DFT results

K4ZnAs2 in R-3m / hybrid DFT (HSE06) / calculated minimum direct energy gap 1.44 eV
VF₂ in P-31m, No. 162 / r2SCAN+U / calculated minimum direct energy gap 2.65 eV
ordered Cs₀.₇₅K₀.₂₅Cl in P4/mmm, No. 123 / hybrid DFT (HSE06) / calculated minimum direct energy gap 5.85 eV
ordered Mg₀.₅Zn₀.₅TiO₃ in R3, No. 146 / DFT (r2SCAN) / calculated minimum direct energy gap 3.63 eV
Ni₂ZrMgSb₂ in I-42d, No. 122 / hybrid DFT (HSE06) / calculated minimum direct energy gap 0.41 eV
CsPO₃ in Pca2₁, No. 29 / hybrid DFT (HSE06) / calculated minimum direct energy gap 6.85 eV
LaKF₄ in I4₁/amd, No. 141 / DFT (PBE) / calculated minimum direct energy gap 6.28 eV
ordered Hg₀.₅Cd₀.₅Se in C2/c, No. 15 / hybrid DFT (HSE06) / calculated minimum direct energy gap 1.75 eV
CoCl₂ in P2₁/c, No. 14 / hybrid DFT (HSE06) / calculated minimum direct energy gap 3.80 eV; vs lab value: CoCl2 (R-3m): optical gap = 3.35 eV (single crystal, charge-transfer absorption edge)
Zn₂RaAs₂ in I4/mmm, No. 139 / hybrid DFT (HSE06) / calculated minimum direct energy gap 0.95 eV
CoMgO₃ in R-3, No. 148 / DFT (r2SCAN) / calculated minimum direct energy gap 0.54 eV
Sc₂S₃ in Fddd, No. 70 / hybrid DFT (HSE06) / calculated minimum direct energy gap 2.02 eV; vs lab value: band gap = 2.53 eV (powder, diffuse reflection spectroscopy)
KCl₂ in I4/mmm, No. 139 / hybrid DFT (HSE06) / calculated minimum direct energy gap 3.45 eV
AcLaNa₂O₄ in P2₁/m, No. 11 / hybrid DFT (HSE06) / calculated minimum direct energy gap 4.32 eV
Pb₂OF₂ in Pnma, No. 62 / hybrid DFT (HSE06) / calculated minimum direct energy gap 3.85 eV
Sm₃₀O₄₆ in C2/m, No. 12 / hybrid DFT (HSE06) (remark: 4f levels left out) / calculated minimum direct energy gap 5.51 eV
In₂MgS₄ in I-4, No. 82 / hybrid DFT (HSE06) / calculated minimum direct energy gap 3.03 eV
BeGeN₂ in Pca2₁, No. 29 / DFT (r2SCAN) / calculated minimum direct energy gap 4.11 eV; vs lab value: BeGeN2 (Pmc21): band gap = 4.9 eV (powder, diffuse reflectance)
HgCuCsS₂ in I-4m2, No. 119 / hybrid DFT (HSE06) / calculated minimum direct energy gap 1.64 eV
GeSiO4 in R3 / DFT (r2SCAN) / calculated minimum direct energy gap 5.40 eV
HfS₂O₆ in P2₁/c, No. 14 / hybrid DFT (HSE06) / calculated minimum direct energy gap 5.48 eV
Ga₂NiSe₄ in P1, No. 1 / DFT (r2SCAN) / calculated minimum direct energy gap 0.85 eV
Al₂InP₃ in P3m1, No. 156 / r2SCANh / calculated minimum direct energy gap 2.97 eV / calculated density 3.28 g cm⁻³ / signed distance to the hull of all other phases (positive above) 28 meV atom⁻¹
BaLiF₃ in P6₃/mmc, No. 194 / hybrid DFT (HSE06) / calculated minimum direct energy gap 9.00 eV; vs lab value: BaLiF3 (Pm-3m): optical gap = 10.08 eV (single crystal, VUV absorption edge)